Calculated properties

* Au, +1% (001) biaxial strain: DFT (r2SCAN) atomic volume 18 Å3/atom; vs experiment: unstrained Au (Fm-3m): volume = 16.88 Å³/atom (293 K, diffraction)
* Rb3LiI4 (Pm-3m): DFT-PBEsol atomic volume 45 Å3/atom
* Cu3Pt (Pm-3m), at 3 gigapascals: PET-OMAD-S (machine-learned potential) polycrystalline longitudinal sound velocity 4.578 km/s, speed of sound (shear waves, polycrystal) 2.196 km/s, elastic-constant Debye temperature T_D 319.9 K
* HgMgS2 (P-4m2): PET-MAD-S 1.6+D3(BJ) (machine-learned potential) formation energy from the elements -1.0 eV atom⁻¹
* Al2GaNP2 (P3m1), -0.75% (0001) biaxial strain: DFT (r2SCAN) lattice strain Δd/d_0 of the (0001) planes 0.348 %
* Ba2CaN2 (I4/mmm): DFT-PBEsol (remark: doubtful) N(E) within ~0.2 eV of E_F 0.720 states/eV per atom
* SeZn, +1.5% (001) biaxial strain: PET-MAD-S 1.6 (machine-learned potential) E_strain 2.643 meV atom⁻¹, average in-plane stress (tensile positive) 1.191 GPa
* CuKNa2O2 (I4mm), at 12 gigapascals: DFT (LDA) (remark: doubtful) conduction-band effective mass 0.86 m₀